compound & space group & case & theory & remark & result & experimental value \\
\hline
Ca4Ba2P2SbAs & I4mm & - & DD-PBE0 & - & calculated band gap 2.52 eV & - \\
HfMoWO8 (hafnium molybdenum tungsten oxide) & P3m1 & - & r²SCAN+D3(BJ) & - & formation energy -2.61 eV per atom & - \\
Ti2SSeTe2 & P3m1 & - & r²SCAN+rVV10 & without LO-TO splitting & highest zone-center phonon frequency 342 cm⁻¹ & - \\
Cd3TeS2 & C2 & - & Stillinger-Weber (force field) & doubtful & volume 26.6 Å³ per atom & - \\
WTa4C2N3 & P3m1 & - & mBEEF & - & formation energy -0.72 eV per atom & - \\
ScSb3S6 & R-3 & - & DFT-LDA & - & mean electron effective mass 0.59 electron masses & - \\
TiSi2C3 & I-4m2 & -0.75% uniaxial strain along [001] & hybrid DFT (HSE06) & - & calculated band gap 1.69 eV & - \\
Pd2B (palladium boride) & Pnnm & - & DFT (r2SCAN) & - & lattice constant a 4.708 Å; lattice constant b 5.139 Å; lattice constant c 3.147 Å; density 9.754 g/cm³; mean distance to the nearest neighbour 2.110 Å; mean distance from Pd to its 3 nearest neighbours 2.118 Å & a = 4.692, b = 5.127, c = 3.11 Å (diffraction, on the paper's own axes), density = 9.93 g/cm³ (orthorhombic, theoretical density) \\
BiGa2Rh4Nb4Sb & I-4 & - & hybrid DFT (HSE06) & - & lattice constant a 6.069 Å; lattice constant c 12.11 Å; density 9.330 g/cm³; mean distance to the nearest neighbour 2.570 Å & - \\
CaPdNiP2 (calcium palladium nickel phosphide) & I-4m2 & +1.2% uniaxial strain along [001] & PET-OMat-S (machine-learned potential) & - & energy relative to the unstrained cell 1.022 meV/atom; uniaxial stress, positive in tension 1.695 GPa & - \\
Li4HF3 & Pm-3m & +1.5% shear strain between [110] and [001] & r²SCAN+D4 & - & energy relative to the unstrained cell 0.352 meV/atom; shear stress 0.951 GPa & - \\
La4N2S2Se & C2/m & - & DFT (r2SCAN) & - & volume 26.0 Å³ per atom & - \\